crystal & space group & case & functional & result & experiment \\
\hline
BeHg$_3$Se$_3$Te & Cm, no. 8 & - & hybrid DFT (HSE06) & computed smallest direct gap 0.540 eV & - \\
InAl5SbAs5 & P3m1 & at 2 GPa & DFT (r2SCAN) & computed smallest direct gap 1.057 eV & - \\
cesium hexachlorotantalate & C2/m, no. 12 & - & mBEEF & computed smallest direct gap 3.169 eV & - \\
S$_9$Sb$_2$Si$_3$ & P6$_3$/m, no. 176 & +2% biaxial strain in the (0001) plane, other dimensions held & rev-vdW-DF2 & computed smallest direct gap 1.881 eV & - \\
AgCuIn$_2$Se$_2$Te$_2$ & C2, no. 5 & - & hybrid DFT (HSE06) & computed smallest direct gap 0.757 eV & - \\
YScCO & R-3m & - & hybrid DFT (HSE06) & computed smallest direct gap 1.096 eV & - \\
Ag3P11 & Cm & +1% biaxial strain in the (100) plane & r2SCANh & computed smallest direct gap 1.925 eV; median energy of the optical transitions 4.822 eV & - \\
CH$_3$Cl & Cmc2$_1$, no. 36 & at 4.5 GPa & r2SCAN+D3(BJ) & computed smallest direct gap 6.331 eV & - \\
AgAsF$_4$ & Pmn2$_1$, no. 31 & - & HSE06@PBE & computed smallest direct gap 4.252 eV & - \\
chalcopyrite silver gallium sulfide & I-42d, no. 122 & +0.8% biaxial strain in the (100) plane & GW (G0W0@HSE06) & computed smallest direct gap 2.556 eV & unstrained AgGaS2 (I-42d): band gap 2.67 eV (powder, UV-visible diffuse reflectance) \\
Al$_2$As$_2$Ga$_3$N$_3$ & C2, no. 5 & -3% biaxial strain in the (001) plane & hybrid DFT (HSE06) & computed smallest direct gap 2.263 eV; hole mass (harmonic mean over directions) 1.247 m_e; energy relative to the unstrained cell 20.64 meV/atom; mean in-plane stress, positive in tension -7.579 GPa & - \\
La2YCu3O6 & C2/m & - & hybrid DFT (HSE06) & computed smallest direct gap 4.044 eV & - \\
Hg$_2$S$_6$SeTeZn$_6$ & Imm2, no. 44 & +0.8% biaxial strain in the (001) plane & hybrid DFT (HSE06) & computed smallest direct gap 1.644 eV; hole mass (harmonic mean over directions) 0.332 m_e; energy relative to the unstrained cell 0.607 meV/atom; mean in-plane stress, positive in tension 0.594 GPa & - \\
C$_{10}$H$_2$F$_4$O$_2$S & P-1, no. 2 & - & HSEsol & computed smallest direct gap 4.208 eV & - \\
CuInSeS & P-4 & - & M06 & computed smallest direct gap 1.435 eV & CuInSeS (alloy, I-42d): band gap 1.2 eV \\
CdSnO3 & R-3c & +2% biaxial strain in the (0001) plane & DD-r2SCANH & computed smallest direct gap 2.700 eV; median energy of the optical transitions 9.956 eV & unstrained CdSnO3 (Pnma): optical gap 3.0 eV (at an unstated temperature) \\
HfNO$_2$Sc & I2$_1$2$_1$2$_1$, no. 24 & - & sX-LDA & computed smallest direct gap 3.648 eV; hole mass (harmonic mean over directions) 0.873 m_e & - \\
Nb3TeI7 & P3m1 & -1.6% uniaxial strain along [11-20] & r2SCAN+D3(BJ) & computed smallest direct gap 0.593 eV & - \\
RbRhSe$_2$ & R-3m, no. 166 & - & TASK & computed smallest direct gap 1.510 eV & - \\
Al$_4$As$_7$B$_3$ & Imm2, no. 44 & - & DFT (PBEsol) & computed smallest direct gap 0.621 eV & - \\
InGa4N5 & Cm & at 6 GPa & hybrid DFT (HSE06) & computed smallest direct gap 2.397 eV & In0.20Ga0.80N (alloy, P63mc): band gap 2.4 eV (film, 298 K, n-type, corrected for Fermi energy using interpolated electron mass, resonant Raman scattering) \\
Rb3AgH4 & Imm2 & - & hybrid DFT (HSE06) & computed smallest direct gap 3.080 eV & - \\
Ba$_2$BiO$_8$Sb$_3$ & Cm, no. 8 & - & r2SCAN50 & computed smallest direct gap 6.749 eV & - \\
Ag$_3$CuTe$_8$Y$_4$ & P-4, no. 81 & on the lattice of Ag3CuIn4Te8 & WC & computed smallest direct gap 1.571 eV & - \\